Simulation summary

At the DFT (r2SCAN) level, BaPdAg2 in R-3m shows a lowest zone-center optical phonon frequency (negative if imaginary) of 44.27 cm-1.

According to DFT (PBEsol), tetragonal AgInMn2Te4 in I-42m (ε_biax = -0.75% in the (001) plane) has a mean atomic volume of 30.6 A^3/atom.

At the vdW-DF-cx level, trigonal BGaNP in P3m1 shows a mean atomic volume of 11.8 A^3/atom.

According to DFT (r2SCAN), tetragonal CdGeNa2Se4 in I-4 has an E_f of -0.85 eV atom⁻¹.

According to r2SCAN-L, hexagonal Ti5Zn in P-6m2 has a mean density of states in a window of roughly ±0.2 eV centred on E_F of 0.947 states/eV per atom.

According to DFT (PBEsol), orthorhombic PtV2 in Fmmm (remark: without LO-TO splitting) has a highest phonon wavenumber at q = 0 (without LO–TO splitting) of 299 cm-1.

According to SevenNet-l3i5+D3(BJ) (machine-learned potential), tetragonal Cs2H4Mg in I4/mmm (uniaxial [100] strain of +1.6%) has a lowest zone-center optical phonon frequency (negative if imaginary) of -253.5 cm-1.

At the DFT (PBEsol) level, cubic AuCu7 in Fm-3m shows an incompressibility of 169 GPa.

According to DFT (PBEsol), Mg3ZnO4 in R-3m has a computed electronic band gap of 3.26 eV.

At the PET-OMat-S (machine-learned potential) level, orthorhombic IrO3Sr in Imma (remark: without LO-TO splitting) shows a highest phonon wavenumber at q = 0 (without LO–TO splitting) of 619 cm-1.

At the DFT (PBEsol) level, trigonal Cd5MgS2Te4 in P3m1 (under an applied pressure of 1.5 GPa) shows a lowest zone-center optical phonon frequency (negative if imaginary) of 17.23 cm-1.

According to PET-MAD-S 1.6 (machine-learned potential), zincblende magnesium selenide (ε_biax = +0.75% in the (111) plane) has an energy difference ΔE with respect to the unstrained lattice of 0.872 meV per atom and an average of the two in-plane principal stresses (tension taken as positive) of 0.681 GPa.

According to DFT (PBEsol), trigonal Cd5Hg3S8 in P3m1 (ε_biax = -2% in the (0001) plane) has a lowest zone-center optical phonon frequency (negative if imaginary) of 15.66 cm-1.

At the PET-OMAD-S (machine-learned potential) level, cubic CuHfInPt in F-43m shows an incompressibility of 154 GPa.

According to DFT (r2SCAN), rhombohedral HfNbP2 in R3m has a 300 K lattice-scattering resistivity in the basal plane of 45.87 micro-ohm cm, a ρ_c (phonon-limited, 300 K) of 38.54 micro-ohm cm, a λ_e-ph of 0.682 and an electron mean free path λ (300 K) of 3.337 nm.

At the BLYP level, monoclinic Al2Hf2O7 in C2/m shows a hole effective mass (harmonic mean over directions) of 1.702 m_0.

At the SevenNet-0 (machine-learned potential) level, HfSc3Ta4Ga4 in I4mm (remark: without LO-TO splitting) shows a highest phonon wavenumber at q = 0 (without LO–TO splitting) of 180 cm-1.

At the AM05 level, tetragonal BaHO2V in P4/mmm shows a total magnetic moment per atom of 0.36 μ_B/atom.

At the r2SCAN+rVV10 level, hexagonal B6Nb2Sc in P6/mmm shows an E_f of -0.89 eV atom⁻¹.

According to DFT-LDA, RuCo2Ni2 in C2/m has a mean density of states in a window of roughly ±0.4 eV centred on E_F of 1.388 states/eV per atom, a spin polarization around the Fermi energy of -31.03 % and a largest local magnetic moment (spin contribution) of 1.619 Bohr magnetons.

At the DFT (PBEsol) level, W4Ru3 in R3m shows an incompressibility of 287 GPa.

At the MACE-MPA-0+D3(BJ) (machine-learned potential) level, cubic Ba2HfO6Zr in Fm-3m (ε_biax = -1% in the (001) plane) shows a lowest zone-center optical phonon frequency (negative if imaginary) of -58.17 cm-1.

At the PET-MAD-S 1.6 (machine-learned potential) level, zincblende zinc(II) sulfide in F-43m (+2% strain along the [001] axis, no transverse cell relaxation) shows an energy difference ΔE with respect to the unstrained lattice of 2.609 meV per atom and a σ (uniaxial, tension positive) of 2.070 GPa.

According to DFT (r2SCAN), Nb2Fe3Co in R-3m (remark: doubtful) has an E_f of -0.04 eV atom⁻¹.

At the DFT (PBEsol) level, tetragonal BLiSe2 in I-42d shows an elastic-constant Debye temperature T_D of 331.8 K.

According to AM05, rhombohedral In5Ni6Sn in R32 (sheared by +0.75% between the [0001] and [1-100] axes) has a mean density of states in a window of roughly ±0.4 eV centred on E_F of 0.545 states/eV per atom.

According to DFT (PBEsol), Re4S4Te3Se in R3m (-0.5% biaxial strain in the (0001) plane) has a mean atomic volume of 20.2 A^3/atom.

In experiments on PdGe (Pnma), the volume is 15.75 Å³/atom (diffraction). At the DFT (PBEsol) level, cubic palladium monogermanide in P2_13 shows a mean atomic volume of 15.4 A^3/atom.

At the HSE12s level, orthorhombic CdNY3 in Pmmm shows a mean density of states in a window of roughly ±0.2 eV centred on E_F of 0.497 states/eV per atom.

According to DFT (r2SCAN), TiSiO4 in F-43m has an E_f of -3.13 eV atom⁻¹.

Experimentally, BeCl2 (phase not stated) has a refractive index of 1.719 (293 K). At the HSE06+BSE level, tetragonal beryllium chloride in I-42d shows a ground-state direct-exciton binding energy of 0.960 eV, a first bright exciton energy E_X of 7.186 eV and a refractive index n at 589 nm with electron-hole interaction of 1.824.

According to r2SCAN+SOC, rhombohedral Al4Cu in R-3m has a computed electronic band gap of 0.00 eV.